Simulation summary

Formula  Space group  Theory  Result  experimental value
AcGaO3  R-3c  HSE  calculated min. direct gap 5.04 eV; ρ 9.34 g/cc; energy above the convex hull of competing phases -10 meV/atom  -
Ca1 In2 N4 Sn1  #31  r2SCAN+rVV10  calculated min. direct gap 0.89 eV  -
Al1 F1 O4 Sr3  #140  r²SCAN  calculated min. direct gap 5.41 eV  -
Ag3 Lu1 S6 Sb2  #146  r2SCAN+rVV10  calculated min. direct gap 1.98 eV  -
tellurium(VI) oxide  #204  HSE  calculated min. direct gap 2.79 eV; calculated band gap including spin-orbit coupling 2.78 eV; ρ 6.06 g/cc; energy above the convex hull of competing phases 35 meV/atom  TeO3 (R-3c): density 5.07 g/cm³; TeO3 (VF3-type rhombohedral (phase I, beta-TeO3), R-3c): band gap 3.25 eV (powder)
Ca4 Nb2 O9  #14  HSE  calculated min. direct gap 4.99 eV  -
NaAg3Ge2O6  P1  HSE  calculated min. direct gap 2.16 eV; calculated band gap including spin-orbit coupling 1.76 eV  -
cubic scandium sesquioxide  #206  HSE  calculated min. direct gap 5.70 eV  band gap 6.3 eV